{"formula": "CdHgTe2", "sg": "P-4m2", "case": "2 + 2 superlattice", "xc": "TPSSh", "calculated energy gap [eV]": 0.6}
{"formula": "BiKSe2", "sg": "R3m, rhombohedral", "case": "at 1.5 GPa", "xc": "TASK", "calculated energy gap [eV]": 2.1, "expt.": "BiKSe2 (R-3m) at ambient pressure: band gap = 1.09 eV (powder, diffuse reflectance)"}